## W2Pd3Pt3 (space group C222)
HSE06 hybrid DFT results
Debye temperature from elastic wave velocities: 348.8 K

## AuBr₆Se₂ (space group P1̄), 3 GPa
DFT-LDA results
DOS within ~0.2 eV of E_F: 0.311 states/eV per atom

## Al2S3 (space group Cm), on the lattice of Ga2S3
DFT (PBEsol) results
remark: doubtful
m_h* (harmonic average over directions): 1.089 m₀

## Ge₇S₅Se₂ (space group C2/m)
MACE-MPA-0 (machine-learned potential) results
E_form: -0.2 eV/atom

## HfMnPd₆ (space group P4/mmm)
DFT (PBEsol) results
VRH shear modulus G: 77.50 GPa
VRH Young's modulus: 204.6 GPa
C11: 250.7 GPa
C12: 156.6 GPa
C13: 160.9 GPa
C33: 248.7 GPa

## Au₂Cu₂La (space group I4/mmm)
DFT (PBEsol) results
V/N: 19 Å3/atom

## C₂HgN₂ (space group I4̄2d), +1.5% shear deformation between [110] and [001]
rev-vdW-DF2 results
remark: doubtful: it relaxed to a cell whose proportions differ from the given one's by over 8%
m_h* (harmonic average over directions): 2.074 m₀
strain energy per atom: 0.016 meV atom⁻¹
stress in shear: 0.057 GPa

## Rh5Pt (space group Cmmm)
DFT-LDA results
DOS within ~0.2 eV of E_F: 1.446 states/eV per atom

## Cd₂O₈Sn₃ (space group C2/m)
DFT (PBEsol) results
VRH shear modulus G: 34.87 GPa
VRH Young's modulus: 94.66 GPa
ν_H: 0.357
polycrystalline longitudinal sound velocity: 4.875 km s⁻¹
polycrystalline transverse sound velocity: 2.297 km s⁻¹

## AgH2OCl (space group Pmma), +2% biaxial strain in the (001) plane
r2SCAN meta-GGA results
remark: doubtful
m_h* (harmonic average over directions): 1.053 m₀

## Ga₈P₇Sb (space group I4̄2m), -1.6% equibiaxial strain in (001)
HSE06 hybrid DFT results
a-axis length: 5.452 Å
c: 22.45 Å
calculated density: 4.461 g cm⁻³
avg. NN distance r_NN: 2.370 Å
minimum first-shell coordination distance d_min of Sb: 2.549 Å
maximum first-shell Sb–neighbour separation r_max: 2.549 Å

## Br₂ClCs₂Hg₂I₃ (space group Pm), +0.8% [001] uniaxial strain
HSE06 hybrid DFT results
remark: doubtful: it relaxed to a cell whose proportions differ from the given one's by over 8%
calculated lowest direct band-gap energy E_dir: 3.440 eV
strain energy per atom: 0.139 meV atom⁻¹
σ (uniaxial, tension positive): 0.034 GPa

## Al₃As₇Ga₃In (space group R3m)
PET-OMAD-S (machine-learned potential) results
V/N: 24 Å3/atom

## Co₇Mo (space group Pmmm), in the FeCo₇ lattice
r2SCAN meta-GGA results
avg. NN distance r_NN: 2.426 Å
average Mo-site bond length (12 nearest neighbors): 2.550 Å

## Cd₅S₂Te₃ (space group R3̄m)
PET-OMAD-S (machine-learned potential) results
VRH shear modulus G: 23.92 GPa
VRH Young's modulus: 63.56 GPa
C11: 88.46 GPa
C12: 44.93 GPa
C13: 49.86 GPa
C33: 91.23 GPa

## Au₂BiCu (space group P4/mmm)
r2SCAN meta-GGA results
a-axis length: 3.252 Å
c: 7.273 Å
calculated density: 14.39 g cm⁻³
avg. NN distance r_NN: 2.823 Å

## FeMoTi₆ (space group I4/mmm), ε = +2.25% along [001], all other strain components zero
rMS-RPBEl results
DOS within ~0.2 eV of E_F: 1.278 states/eV per atom

## O₂Si (space group Ama2), 4 GPa
non-SCC DFTB (tight binding) results
V/N: 12 Å3/atom
experiment: O2Si (P3221) at ambient pressure: volume = 12.56 Å³/atom (298 K, diffraction)

## InPd₂Zn (space group Fm3̄m)
DFT (PBEsol) results
calculated density: 10.52 g cm⁻³
avg. NN distance r_NN: 2.721 Å
a-axis length: 6.284 Å
average Zn-site bond length (8 nearest neighbors): 2.721 Å

## PtTa (space group Pmma)
AM05 results
DOS within ~0.2 eV of E_F: 0.799 states/eV per atom
Fermi-surface average of v_F: 3.943 10⁵ m/s

## AlLi₂ (space group Cmcm)
HSE06 hybrid DFT results
DOS within ~0.2 eV of E_F: 0.240 states/eV per atom

## CMo₂PrSi₂ (space group P4/mmm), -2.25% biaxial (001) strain at constant perpendicular cell length
DFT (PBEsol) results
DOS within ~0.2 eV of E_F: 0.500 states/eV per atom
strain energy per atom: 26.95 meV atom⁻¹
average in-plane stress (tensile positive): -12.71 GPa

## Cu₂IrNi (space group I4/mmm), -2.4% biaxial (100) strain at constant perpendicular cell length
DFT (PBEsol) results
avg. NN distance r_NN: 2.505 Å
minimum first-shell coordination distance d_min of Cu: 2.501 Å
maximum first-shell Cu–neighbour separation r_max: 2.547 Å

## Cu3Au-type Cu₃Pt, -1.5% [110] uniaxial strain
DFT (PBEsol) results
V/N: 12 Å3/atom